First-principles data

## Sr₂(CO₃)(SeO₃) [Pm]
r2SCAN results
Debye velocity v_D: 2.91 km/s
maximum sound velocity over all directions: 5.77 km/s
minimum sound velocity over all directions: 1.86 km/s
Z_ac (polycrystalline): 20.5 MRayl
minimum lattice thermal conductivity at 300 K (Cahill model): 0.88 W/mK

## Ca₂PtGe₃ [P6/mmm]
r2SCAN results
V/N: 21.8 Å^3/atom
experiment: volume = 21.75 Å³/atom (diffraction)